Simulation summary

Compound  Symmetry  Case  Functional  Remark  Result  experimental value
α-LiGaO2  R-3m  +2.4% strain applied along the [11-20] axis  GW (G0W0@PBE)  -  computed minimum direct band gap 6.036 eV  unstrained LiGaO2 (orthorhombic, Pna21): band gap = 5.6 eV
MgZnSiO4  I2_12_12_1  [010] axis strained by +1.5%, remaining dimensions unchanged  rigid-ion Morse (force field)  -  elastic strain energy 1.129 meV per atom; σ_uniaxial (tensile > 0) 2.094 GPa  -
TiTaSi  Ima2  -  r²SCAN  -  enthalpy of formation -0.69 eV per atom  -
Li2TaNbO6  R3  +1.6% equibiaxial strain in (0001)  HSE06@PBE  -  computed minimum direct band gap 5.543 eV  -
Li2AgPb  F-43m  -  PET-OMAD-S (machine-learned potential)  -  bulk modulus K 44 GPa  -
Ru2IrNi2Al5  P4mm  +2.25% equibiaxial strain in (001)  MACE-MPA-0 (machine-learned potential)  -  volume per atom 13.4 Å³/atom  -
Mn2SSe  R-3m  ferromagnetic  RPBE  doubtful: it includes the strain energy of another functional's geometry  enthalpy of formation -0.44 eV per atom  -
TaAl2  P6_222  -  r2SCAN+SOC  -  volume per atom 16.6 Å³/atom  -
half-Heusler MnPdSb  -  -  r²SCAN  -  volume per atom 19.9 Å³/atom  volume = 20.16 Å³/atom (diffraction)
δ-V2O5  C2/c  -  PET-OMat-S (machine-learned potential)  -  volume per atom 10.7 Å³/atom  V2O5 (Pmmn): volume = 12.91 Å³/atom (diffraction)
Ga3AlO6  Cm  under 7.5 GPa  HSE06@PBE  -  computed band gap Eg 4.52 eV  Al0.5Ga1.5O3 (alloy, monoclinic beta, C2/m): band gap = 5.15 eV (film, XPS energy loss onset)
zinc-blende BN  -  +1.5% equibiaxial strain in (111)  r²SCAN  -  elastic strain energy 8.167 meV per atom; mean biaxial stress (tension positive) 15.08 GPa  -
Cr2As  P4/nmm  +2% equibiaxial strain in (001)  PBEsol  doubtful  magnetic moment 0.00 Bohr magnetons per atom  -
quartz (SiO2)  P3_221  +1.5% strain applied along the [1-100] axis  Tersoff (force field)  -  elastic strain energy 0.763 meV per atom; σ_uniaxial (tensile > 0) 1.215 GPa  -
3R-CaSi2  R-3m  +2.4% biaxial strain in the (0001) plane  r²SCAN  -  lowest Γ-point phonon frequency excluding acoustic modes (imaginary reported as negative) 163.7 cm^-1  -
cubic SrHfO3  Pm-3m  -  PET-MAD-S 1.6+D3(BJ) (machine-learned potential)  -  Hill shear modulus 108.2 GPa; VRH Young's modulus 267.7 GPa; elastic stiffness constant C11 371.5 GPa; elastic stiffness constant C12 68.70 GPa; elastic stiffness constant C44 86.17 GPa; Poisson's ratio (Hill) 0.237  SrHfO3 (Pnma): Young's modulus = 219.8 GPa (polycrystal); SrHfO3 (orthorhombic perovskite, Pnma): shear modulus = 87.9 GPa (ceramic, 298 K, 91% dense, ultrasonic pulse-echo)